Simulation summary

We ran PET-MAD-S 1.6 (machine-learned potential) on YTe [P63/mmc] and found that its average volume per atom is 30 A^3/atom. As measured, YTe (Fm-3m) has a volume of 28.30 Å³/atom (diffraction).
When Ta2Mo2SeTe7 [Pm] is calculated with optB88-vdW, the density of states N(E) averaged over approximately EF ± 0.4 eV is 0.467 states/eV per atom.
When AsI3 [R-3] (at 2 GPa) is calculated with LDA, the CBM effective mass is 0.32 m_e.
When InPtRuSb [Cm, monoclinic] is calculated with PBE, the density of states N(E) averaged over approximately EF ± 0.2 eV is 0.480 states/eV per atom.
When Sc5YN6 [C2/m, monoclinic] is calculated with PET-OMat-S (machine-learned potential), the average volume per atom is 12 A^3/atom.
When Ag [Fm-3m, cubic] is calculated with LDA, the average volume per atom is 16 A^3/atom. In the lab, Ag (Fm-3m) shows a volume of 17.05 Å³/atom (293 K, diffraction).
We ran PBE+D3(BJ) on Ga2NP [P3m1, trigonal] and found that its density of states N(E) averaged over approximately EF ± 0.2 eV is 0.218 states/eV per atom.
We ran PBEsol on Al2YLuO6 [I-42m, tetragonal] and found that its ρ is 6.997 g/cm^3, its mean nearest-neighbour (NN) spacing is 1.949 Å, its lattice constant a is 5.162 Å, its lattice constant c is 7.372 Å and its average of the 12 shortest interatomic distances from the Lu site is 2.601 Å.